Calculated properties

KNaPtAs2 [P-1, triclinic] by r2SCAN -> heat of formation -0.59 eV per atom
Mg(NO3)2 [Pa-3] by PBE0 -> heat of formation -0.87 eV per atom; vs measured: formation enthalpy = -790.8 kJ/mol, or -0.9107 eV/atom (298 K)
LuVO4 (lutetium orthovanadate) [Cmcm, orthorhombic] by r2SCAN+U -> heat of formation -3.10 eV per atom
Zr3NiC4 [Immm] by r2SCAN -> heat of formation -0.51 eV per atom
MgTiSeCl3 [P21/m, monoclinic] by r2SCAN+U+rVV10 -> heat of formation -1.83 eV per atom
hexagonal gallium(III) phosphide by r2SCAN -> heat of formation -0.52 eV per atom; vs measured: GaP (sphalerite, F-43m): formation enthalpy = -24.8 kcal/mol (298 K, from cell with red phosphorus, emf)
PrZn [Cmcm, orthorhombic] by PBE -> heat of formation -0.27 eV per atom
PtS [P42/mmc] by HSEsol -> heat of formation -0.65 eV per atom; vs measured: formation enthalpy = -81.671 kJ/mol, or -0.42323 eV/atom (298 K)
MnRuO4 [Cmmm, orthorhombic] by r2SCAN -> heat of formation -1.59 eV per atom
MgMn(CO3)2 [R-3, rhombohedral] by r2SCAN+U -> heat of formation -2.08 eV per atom
La2PdSe4 [I4/mmm, tetragonal] by r2SCAN+rVV10 -> heat of formation -1.73 eV per atom
Ca4La2SiTe5 [P-3m1] by r2SCAN+rVV10 -> heat of formation -1.73 eV per atom
SrNiSn3 [I4mm, tetragonal] by r2SCAN -> heat of formation -0.44 eV per atom
K2UTcO6 [P4/mmm, tetragonal] by r2SCAN -> heat of formation -2.44 eV per atom
TiTaTeI7 [P2, monoclinic] by r2SCAN+D4 -> heat of formation -0.64 eV per atom
CsLuTe2 [R-3m, rhombohedral] by r2SCAN+rVV10 -> heat of formation -1.58 eV per atom
NaInTe2 [I4/mcm, tetragonal] by PBE -> heat of formation -0.58 eV per atom
YCo4Cu [Cmmm, orthorhombic] by r2SCAN -> heat of formation -0.05 eV per atom
RbLuCdF6 [Imma] by r2SCAN -> heat of formation -3.37 eV per atom
TaTe2Br6 [P-1, triclinic] by r2SCAN+rVV10 -> heat of formation -0.75 eV per atom
K4TlF5 [Immm] by HSE06 -> heat of formation -2.57 eV per atom
Pb3MnS4 [P4/nmm, tetragonal] by r2SCAN -> heat of formation -0.73 eV per atom
Ni3S2 (trinickel disulfide) [Pc, monoclinic] by r2SCAN -> heat of formation -0.40 eV per atom; vs measured: Ni3S2 (heazlewoodite, R32): formation enthalpy = -48.5 kcal/mol
sinoite (disilicon dinitride oxide) by r2SCAN -> heat of formation -1.79 eV per atom; vs measured: formation enthalpy = -888 kJ/mol (powder, 298.15 K, Knudsen-cell mass spectrometry)
Tl6HgO4 [P-3m1, trigonal] by r2SCAN+rVV10 -> heat of formation -0.64 eV per atom
ST12 silicon by r2SCAN -> heat of formation 0.20 eV per atom
Cs12Ag6F19 [P1, triclinic] by HSE06 -> heat of formation -2.16 eV per atom
Ba14Mn15GeO35 [F23, cubic] by r2SCAN+U -> heat of formation -2.40 eV per atom
Sr2La2Fe4O11 [Amm2, orthorhombic] by PBE+U -> heat of formation -2.54 eV per atom
TcAl2 [P-1, triclinic] by r2SCAN -> heat of formation -0.52 eV per atom
Li2BaAs2 [I4/mmm, tetragonal] by r2SCAN -> heat of formation -1.03 eV per atom
Ti6Ru9Sn4 [I-4, tetragonal] by r2SCAN -> heat of formation -0.64 eV per atom